## F1 K1 (space group Fm-3m, No. 225)
DFT-PBEsol results
theoretical smallest direct gap: 6.128 eV
measured: band gap = 10.5 eV

## ordered GaTe₀.₅Se₀.₅ (space group P6₃mc, No. 186), -3% equibiaxial strain in (0001)
PBE0@PBE results
theoretical smallest direct gap: 2.300 eV
measured: GaTe0.5Se0.5 (alloy, monoclinic, C2/m): band gap = 1.8 eV (nanostructure, photoluminescence)

## ordered K₀.₅Na₀.₅H₂N (space group Pm, No. 6), under 3 GPa pressure
HSE06@PBE results
theoretical smallest direct gap: 3.469 eV

## Mg1 S1 (space group P6₃mc, No. 186)
DFT-r2SCAN results
theoretical smallest direct gap: 4.158 eV

## ordered Cd₀.₄Zn₀.₆S₀.₈Se₀.₂ (space group R3m, No. 160)
HSEsol results
theoretical smallest direct gap: 1.735 eV

## antifluorite Li₂Te
GLLB-SC results
theoretical smallest direct gap: 5.221 eV

## trigonal Cs₃Sb₂Br₉ (space group P-3m1, No. 164), ε_[1-100] = +1%, uniaxial
DFT-HSE06 results
theoretical smallest direct gap: 2.593 eV
measured: unstrained Cs3Sb2Br9 (P-3m1): optical gap = 2.3 eV (powder)

## MoSeTe (space group P63mc), +0.5% biaxial strain in the (0001) plane
HSE06@PBE results
theoretical smallest direct gap: 1.726 eV

## GaAl2PAs2 (space group Cm), -1.5% biaxial strain in the (001) plane
DFT-HSE06 results
theoretical smallest direct gap: 2.238 eV

## Ga1 N1, atomically thin sheet
HSE06@PBE results
theoretical smallest direct gap: 3.726 eV

## CuAu-ordered In₀.₅Ga₀.₅P, -1% equibiaxial strain in (001)
GW (G₀W₀@PBE) results
theoretical smallest direct gap: 1.395 eV
measured: unstrained In0.5Ga0.5P (alloy, F-43m): band gap = 1.9 eV (295 K)

## rock salt CaS (space group Fm-3m, No. 225), under 2 GPa pressure
GW (G₀W₀@LDA) results
theoretical smallest direct gap: 5.011 eV
measured: CaS (Fm-3m) at ambient pressure: smallest direct gap = 5.3 eV

## O2 Ti1 (space group P6₂22, No. 180)
B3LYP results
theoretical smallest direct gap: 5.200 eV
measured: O2 Ti1 (anatase, I41/amd): smallest direct gap = 3.5 eV

## ordered W₀.₂₅Mo₀.₇₅S₀.₅Se₁.₅ (space group Cm, No. 8)
PBE+D3(BJ) results
theoretical smallest direct gap: 1.208 eV

## NaCl-type CsCl
DFT-PBE results
theoretical smallest direct gap: 4.850 eV
measured: CsCl (CsCl type, Pm-3m): band gap = 8.3 eV (mostly low-temperature values)

## Cl4 Cu1 Ga1 (space group P2/m, No. 10)
DFT (LDA) results
theoretical smallest direct gap: 0.669 eV

## As1 Ca3 Sb1 (space group Pm-3m, No. 221)
GW (G₀W₀@PBE) results
theoretical smallest direct gap: 0.968 eV

## O3 Sc1 Y1 (space group R-3c, No. 167)
DFT-PBE results
theoretical smallest direct gap: 3.393 eV

## Sn2SSe (space group Amm2), -2% biaxial strain in the (001) plane
TASK results
remark: doubtful
theoretical smallest direct gap: 1.347 eV

## Cd2In2O5 (space group P63/mmc), on the lattice of Zn2In2O5
HSE06@PBE results
theoretical smallest direct gap: 1.757 eV

## ordered In₀.₄Ga₀.₆As (space group R3m, No. 160), +2% equibiaxial strain in (0001)
DFT-PBEsol results
remark: doubtful: the gap is so narrow that the bands may be crossed or inverted
theoretical smallest direct gap: 0.053 eV
measured: In0.4Ga0.6As (alloy, F-43m): band gap = 0.9 eV (polycrystal, direct, n-type, extrapolated to 0 K, optical absorption)

## CdZnSe2 (space group R3m)
HSE06@PBE results
theoretical smallest direct gap: 1.583 eV
measured: CdZnSe2 (alloy, F-43m): band gap = 2.1 eV (experimental value quoted from Adachi's 2009 compilation)

## cubic perovskite CsCdF₃ (space group Pm-3m, No. 221)
DFT-PBE results
theoretical smallest direct gap: 4.159 eV

## ordered CdSe₀.₇₅Te₀.₂₅ (space group P3m1, No. 156), +1.2% equibiaxial strain in (0001)
DFT-HSE06 results
theoretical smallest direct gap: 0.960 eV